Formula & Symmetry & System & expt. & Method & Remark & Result \\
\hline
Pb3Hf2O7 & I4/mmm & on the lattice of Ba3Hf2O7 & - & SevenNet-0 (machine-learned potential) & without LO-TO splitting & top optical phonon 616 cm-1 \\
orthorhombic CdIn$_3$Rh$_2$ & Fmmm & - & - & TPSS & - & density of states within about 0.2 eV of the Fermi level 0.481 states/eV per atom \\
rhombohedral Ba$_2$Br$_3$H$_3$O$_3$Sr & R3 & +1% uniaxial strain parallel to [11$\bar{2}$0] & - & HSE06 hybrid DFT & - & calculated band gap 5.49 eV \\
trigonal GeSi$_4$Sn & P3m1 & +1.6% strain along the [0001] axis, no transverse cell relaxation & - & PBEsol+SOC & - & density of states within about 0.4 eV of the Fermi level 0.112 states/eV per atom \\
B11 AuTi & P4/nmm & - & - & r2SCAN meta-GGA & - & lowest optical phonon at the zone centre (negative if imaginary) 100.4 cm⁻¹ \\
Ti3Ag & Pm-3n & -3% biaxial strain in the (001) plane & unstrained Ti3Ag (P4/mmm): volume = 17.31 Å³/atom (diffraction) & OFR2 & - & volume 15.8 Å³/atom \\
monoclinic COY & C2/m & - & - & optPBE-vdW & - & volume 14.4 Å³/atom \\
rhombohedral ordered Sc$_{0.625}$Al$_{0.375}$N & R$\bar{3}$m & - & - & r2SCAN meta-GGA & - & volume 10.2 Å³/atom \\
rhombohedral Ga$_2$Se$_2$Te & R$\bar{3}$m & +0.5% (0001) biaxial strain & - & HSE06 hybrid DFT & - & calculated band gap 0.00 eV \\
monoclinic CNb$_2$SeTe & Cm & - & - & HSE06+D3(BJ) & - & volume 17.0 Å³/atom \\
tetragonal Ba$_2$N$_4$TiZr & P4mm & +2.4% (001) biaxial strain & - & DFT (PBEsol) & - & energy relative to the unstrained cell 12.46 meV/atom; mean in-plane stress, positive in tension 5.051 GPa \\
VPd3 & Pm-3m & +2.4% biaxial strain in the (111) plane & unstrained VPd3 (I4/mmm): volume = 14.34 Å³/atom (diffraction) & SevenNet-0 (machine-learned potential) & not the ground state & volume 15.3 Å³/atom \\
cubic CoInNiSc & F$\bar{4}$3m & - & - & DFT-LDA & doubtful & volume 14.1 Å³/atom \\
trigonal BaF$_6$NiZn & P312 & - & - & DFT (PBEsol) & - & elastic constant C44 31.11 GPa; largest spin moment on one atom 1.674 μB; Poisson's ratio (Hill average) 0.354; longitudinal speed of sound in a polycrystal 4.628 km/s; transverse speed of sound in a polycrystal 2.200 km/s; elastic Debye temperature 298.1 K \\
orthorhombic CdPb$_3$Rh$_2$ & Fmmm & - & - & r2SCAN meta-GGA & - & density 11.12 g/cm³; mean distance to the nearest neighbour 2.831 Å; lattice constant a 6.384 Å; lattice constant b 9.309 Å; lattice constant c 9.444 Å; mean distance from the Pb site to its 10 nearest neighbours 3.101 Å \\
rhombohedral Cd$_3$STe$_3$Zn & R3m & +1.5% (11$\bar{2}$0) biaxial strain & - & PET-OMat-S+D3(BJ) (machine-learned potential) & - & lowest optical phonon at the zone centre (negative if imaginary) 21.91 cm⁻¹ \\